Computed values

trigonal YLu [P$\bar{3}$m1], periodic 4/4 multilayer by SevenNet-0 (machine-learned potential) => V/N 31.1 A^3/atom
orthorhombic Cu$_2$AuGaSe$_2$S$_2$ [Fmm2], periodic 1/1 multilayer by MACE-MPA-0 (machine-learned potential) => V/N 21.4 A^3/atom
hexagonal Mn$_2$Co$_2$SiGe [P$\bar{6}$m2], periodic 1/1 multilayer by r2SCAN (remark: doubtful) => V/N 12.3 A^3/atom
trigonal CVMo [P3m1], periodic 3/3 multilayer by PET-MAD-S 1.6 (machine-learned potential) => V/N 11.7 A^3/atom
monoclinic ordered Ba$_{0.5}$Sr$_{0.5}$Pb$_2$ [P2/m], periodic 1/1 multilayer by LDA => V/N 33.9 A^3/atom
orthorhombic TiCo$_2$CuAlGa [Pmm2], periodic 1/1 multilayer by PBEsol => V/N 12.2 A^3/atom
orthorhombic Nb$_2$NiPtGe$_2$ [Pmc2$_1$], periodic 1/1 multilayer by PET-OMat-S (machine-learned potential) => V/N 15.4 A^3/atom
TaNbPd2 [Pmma], 1 + 1 superlattice by PBEsol => V/N 16.2 A^3/atom
orthorhombic ZrSnO$_4$ [Pmmn], periodic 2/2 multilayer by r2SCAN => V/N 11.4 A^3/atom
monoclinic IrSnS [P2$_1$/c] by r2SCAN => V/N 18.9 A^3/atom
tetragonal AuIn$_2$ [I4/mcm] by PBEsol => V/N 21.7 A^3/atom [measured: AuIn2 (Fm-3m): volume = 22.91 Å³/atom (diffraction)]
tetragonal Ba$_2$Mg$_4$Au$_2$ZnCd [P4mm], periodic 2/2 multilayer by r2SCAN => V/N 26.4 A^3/atom
Ta2Nb2C3 [R3m], 4 + 4 superlattice by HSE06 => V/N 12.2 A^3/atom
tetragonal CrMoB [P4/nbm], periodic 2/2 multilayer by HSE06 => V/N 10.5 A^3/atom
K2AlRhSeS3 [Cm], 2 + 2 superlattice by PBEsol => V/N 20.6 A^3/atom
cubic Mn$_2$FeGe [F$\bar{4}$3m] by r2SCAN (remark: doubtful: the run may have ended in a false, metastable or unconverged electronic or spin state) => V/N 12.6 A^3/atom
orthorhombic Hf$_2$CuPd [Pmm2], periodic 3/3 multilayer by r2SCAN => V/N 17.4 A^3/atom
orthorhombic Li$_4$CaPbP$_2$H$_2$ [Amm2], periodic 1/1 multilayer by SevenNet-0 (machine-learned potential) => V/N 16.0 A^3/atom
LiTlCl4 [C2/m] by r²SCAN+D3(BJ) => V/N 23.7 A^3/atom
orthorhombic ScCu$_2$Ag$_3$ [Imm2] by MACE-MPA-0 (machine-learned potential) => V/N 16.8 A^3/atom
orthorhombic CaUSi$_4$ [Pmma], periodic 2/2 multilayer by PET-OMat-S (machine-learned potential) (remark: not the ground state) => V/N 18.9 A^3/atom
rock-salt VN [Fm-3m] by GFN1-xTB (tight binding) => V/N 8.3 A^3/atom [measured: volume = 8.82 Å³/atom (293 K, diffraction)]
tetragonal Sn$_3$Te [P4/mmm] by rMS-RPBEl => V/N 29.9 A^3/atom
SrCaIr2 [Pmc21] by r2SCAN => V/N 26.3 A^3/atom